Calculated properties

- CoMg2Sc2 (space group I4/mmm), at 8 GPa: PBEsol+SOC (remark: doubtful: the k-mesh, or the interpolation on it, may be too coarse) magnetic moment 0.11 μB per atom
- ordered Ga0.4Al0.6N (space group Imm2): mBJ (remark: doubtful) hole mass (harmonic mean over directions) 0.975 m_e
- MgCdSSe (space group R3m), -1.5% uniaxial strain along [0001]: DFT (PBEsol) volume 25.2 Å³ per atom
- Nb2PdSe6 (space group C2/m): optPBE-vdW density of states within about 0.2 eV of the Fermi level 0.550 states/eV per atom
- C10H4Br2N4S4 (space group P21/c): r2SCAN+D3(BJ) lattice constant a 11.35 Å, lattice constant b 6.040 Å, lattice constant c 11.04 Å, density 2.162 g/cm³, mean distance to the nearest neighbour 1.349 Å, β of the conventional cell 108.1 °; vs observed: a = 11.234, b = 6.05, c = 11.38 Å (single crystal, 296 K, single-crystal X-ray diffraction, on the paper's own axes)
- BaCu2Pb2Y (space group P-3m1): HSE06 hybrid DFT calculated band gap 0.00 eV
- BaWAs3 (space group C2/m): LAK (remark: doubtful: it includes the strain energy of another functional's geometry) formation energy -0.28 eV per atom
- AgIn2NaSe4 (space group Ama2): r2SCAN meta-GGA (remark: doubtful: it includes the strain energy of another functional's geometry) formation energy -0.69 eV per atom
- CsHgZnSe2 (space group Cmme): HSE06 hybrid DFT formation energy -0.68 eV per atom
- VCuTe2 (space group P21/m): r2SCAN meta-GGA formation energy -0.41 eV per atom
- Ni4PdPt2 (space group R3m), spins ferromagnetic: DFT (PBEsol) lattice constant a 2.643 Å, lattice constant c 43.88 Å, density 13.72 g/cm³, mean distance to the nearest neighbour 2.524 Å
- GaInMgO6Si (space group R3): BEEF-vdW formation energy -2.20 eV per atom
- cubic Ba2BiO6Ta (space group Fm-3m): DD-r2SCANH calculated smallest direct gap 4.197 eV; vs observed: Ba2BiO6Ta (R-3): band gap = 3.2 eV (film, 40 nm, optical absorption)
- C4Hf2MoSi (space group P3m1), P3m1 order with 40% unlike pairs: HSE06 hybrid DFT density of states within about 0.4 eV of the Fermi level 0.198 states/eV per atom
- As2OS2 (space group C2/m): OFR2 calculated band gap 1.49 eV
- Ga2SeSi (space group I-42d), +4.5% shear strain between [100] and [001]: r2SCAN+D3(BJ) median energy of the optical transitions 3.920 eV
- ScTiNi (space group Pnma): HSE12s volume 16.7 Å³ per atom
- ordered Mg0.5Cd0.5BeSe2 (space group P3m1): r2SCAN meta-GGA hole mass (harmonic mean over directions) 0.473 m_e, shear modulus (Hill average) 22.84 GPa, Young's modulus (Hill average) 60.84 GPa, elastic constant C11 88.77 GPa, elastic constant C12 40.29 GPa
- ordered Cd0.375Zn0.625S0.75Se0.25 (space group P3m1): Stillinger-Weber (force field) bulk modulus 78 GPa
- C5Si2Ta2Ti (space group P3m1), P3m1 order with 30% unlike pairs: PET-OMAD-S (machine-learned potential) elastic Debye temperature 476.8 K
- BiK6Na6Sb3 (space group Cm): PET-MAD-S 1.6 (machine-learned potential) formation energy -0.57 eV per atom
- Rb2HgSnSe4 (space group I-42m): DD-r2SCANH calculated band gap 2.83 eV
- CuGe4MnSc2 (space group Amm2): SevenNet-l3i5 (machine-learned potential) shear modulus (Hill average) 23.04 GPa, Young's modulus (Hill average) 63.60 GPa, Poisson's ratio (Hill average) 0.380, longitudinal speed of sound in a polycrystal 4.331 km/s, transverse speed of sound in a polycrystal 1.903 km/s, elastic Debye temperature 252.4 K
- CdZrF6 (space group P-31c), -1% biaxial strain in the (0001) plane: PET-MAD-S 1.6 (machine-learned potential) volume 15.4 Å³ per atom